## SiO2 (P1), +2% biaxial strain in the (001) plane
PET-MAD-S 1.6 (machine-learned potential) results
volume: 17.4 Å³/atom
expt.: unstrained SiO2 (P1): volume = 14.74 Å³/atom (diffraction)

## B1 BaO
SevenNet-0 (machine-learned potential) results
volume: 22.0 Å³/atom

## GaAl2N3 (Cm, #8)
DFT (PBEsol) results
volume: 10.8 Å³/atom

## Bi2Al4O9 (Pbam, #55)
PET-MAD-S 1.6 (machine-learned potential) results
volume: 11.9 Å³/atom
expt.: volume = 11.87 Å³/atom (diffraction)

## wurtzite BP, +1% (0001) biaxial strain
GFN1-xTB (tight binding) results
volume: 12.2 Å³/atom
expt.: unstrained BP (F-43m): volume = 11.68 Å³/atom (diffraction)

## Sr2HfZrO6 (P4/mmm, #123), at p = 6 GPa
DFT (PBEsol) results
volume: 13.5 Å³/atom

## double perovskite Cs2CuBiCl6, at p = 4 GPa
PBE+D3 results
volume: 27.0 Å³/atom

## LaZnPO (P4/nmm), +1% biaxial strain in the (100) plane
PET-OMAD-S (machine-learned potential) results
volume: 17.8 Å³/atom

## TaVO5 (P2_1/m, #11), uniaxially strained by +1% along [100]
DFT (PBEsol) results
volume: 12.9 Å³/atom
expt.: unstrained TaVO5 (Pnma): volume = 16.19 Å³/atom (diffraction)

## Ge9Si5 (R3m), -0.8% biaxial strain in the (0001) plane
Tersoff (force field) results
volume: 21.4 Å³/atom

## Ge2COS (Cc), -0.75% biaxial strain in the (001) plane
DFT (PBE) results
volume: 18.0 Å³/atom

## post-perovskite CaIrO3, +0.5% (001) biaxial strain
DFT (PBE) results
volume: 11.7 Å³/atom
expt.: unstrained CaIrO3 (Cmcm): volume = 11.34 Å³/atom (diffraction)